Ba2CoO8Sr2Ti (Amm2)
functional: PBEsol
net moment: 0.07 μB per atom

CoNi2Ru (R-3m), (11-20) face, 6.3 Å film
functional: PBEsol
net moment: 0.79 μB per atom

MnMoP2 (P63/mmc), (11-20) face, 4.8 Å film
functional: PBEsol
net moment: 0.60 μB per atom

RuFeIrSi (F-43m), (110) surface, 8.3 Å film
functional: r2SCAN
net moment: 1.06 μB per atom

FeCoNi3 (Cm)
functional: PBEsol+SOC
net moment: 1.23 μB per atom

Co2Ir3W (C2/m)
functional: HSE06
net moment: 0.66 μB per atom

rhombohedral lanthanum cobalt manganite
functional: HSE06
net moment: 0.60 μB per atom
observed: La2CoMnO6 (P21/c): saturation moment per atom 0.568 μB (powder, 5 K, vibrating-sample magnetometry at 5 T)

Ni4Rh (I4/mmm), (110) face, 7.2 Å film
functional: optPBE-vdW
net moment: 0.69 μB per atom